crystal; space group; expt.; functional; result
Ti4ReOsPd2; P4/mmm; -; DFT (PBE); E_form -0.6 eV atom⁻¹
BiCs3O4; I-42m, no. 121; -; r2SCAN+rVV10; E_form -1.4 eV atom⁻¹
Pt3Y2Ce; Cmcm, no. 63; -; DFT (r2SCAN); atomic volume 23 Å³ per atom
Li2GeO3 (lithium metagermanate); Cmc21, no. 36; optical gap 6.0 eV; r2SCANh; calculated electronic band gap 5.5 eV
Cu2PbO4; I41/a, no. 88; -; DFT (r2SCAN); "maximum magnetic moment on an individual atom 0.57 μB; net magnetization 0.00 T; min(E_non-FM) − E_FM -9 meV per magnetic atom"
AlBeNiMn; F-43m, no. 216; -; DFT (r2SCAN); E_form -0.3 eV atom⁻¹
FeCa2N2; I4/mmm, no. 139; -; DFT (r2SCAN); atomic volume 16 Å³ per atom
TiMnCsOF5; Imma, no. 74; -; r2SCAN+U; atomic volume 16 Å³ per atom
Co2AsO4F; I41/amd, no. 141; -; DFT (r2SCAN); magnetic moment 0.0 μB/atom
YHfFe4; F-43m; -; DFT (PBE); "maximum magnetic moment on an individual atom 1.97 μB; net magnetization 0.82 T; magnitude of the spin polarisation P at the Fermi energy 3 %; min(E_non-FM) − E_FM 102 meV per magnetic atom"
SnThLa2S3; Cc, no. 9; -; r2SCAN+rVV10; magnetic moment 0.0 μB/atom
Tm2SeS2; C2; -; DFT (r2SCAN); E_form -2.3 eV atom⁻¹
TiKCs2F6; Fm-3m, no. 225; -; DFT (r2SCAN); E_form -3.4 eV atom⁻¹
TaOF3 (tantalum oxytrifluoride); R3m, no. 160; -; hybrid DFT (HSE06); calculated electronic band gap 6.7 eV
Cs3CoO6; Ima2, no. 46; -; r2SCAN+U; magnetic moment 0.0 μB/atom
Li6TiO5; I4mm; -; DFT (r2SCAN); atomic volume 9 Å³ per atom
BaIr2Ge2; I4/mmm; -; DFT (PBE); atomic volume 22 Å³ per atom
rock-salt europium sulfide; -; density 5.75 g/cm³ (cubic), cohesive energy 4.44 eV per atom (298 K); DFT (PBE); "theoretical density 6.10 g/cc; cohesive energy per atom 4.68 eV atom⁻¹; Fermi-level density of states 0.51 per eV per atom"
γ-FeTiH2; Cmmm, no. 65; -; DFT (PBE); "G-modulus 80 GPa; modulus of elasticity 207 GPa"
LiI (lithium iodide); P63/mmc, no. 194; LiI (Fm-3m): volume 27.00 Å³/atom (diffraction); r2SCAN+rVV10; atomic volume 26 Å³ per atom
MnMgGe2O6; C2/c, no. 15; -; r2SCAN+U; magnetic moment 0.0 μB/atom
CoTlO2; R32, no. 155; -; DFT (r2SCAN); E_form -1.0 eV atom⁻¹
Ni2Li13N5; P6/mmm, no. 191; -; DFT (r2SCAN); calculated electronic band gap 0.0 eV
V2CsO5; Pmmn, no. 59; V2CsO5 (monoclinic, P21/c): density 3.87 g/cm³; DFT (r2SCAN); "theoretical density 3.91 g/cc; energy relative to the most stable decomposition products 23 meV per atom; cohesive energy per atom 5.61 eV atom⁻¹"